Computed values

Ag3AuBi3Cr16NaO56 (I4) was studied in DFT-r2SCAN, where its magnetic moment equals 0.00 μB/atom.
Be2Cu3SiTh3 (P-62m) was studied in DFT-r2SCAN, where its volume equals 19.3 Å³/atom.
Within DFT-r2SCAN, PdSn2 (F-43m) is found to have a formation energy of -0.28 eV/atom. As measured, PdSn2 (I41/acd) has a formation enthalpy of -150 kJ/mol, or -0.518 eV per atom (at 300 K, by direct drop calorimetry).
Within r2SCAN+rVV10, the (001) surface of BiSbSe2S2 (Cmc21) is found to have a surface energy of 0.24 J/m2.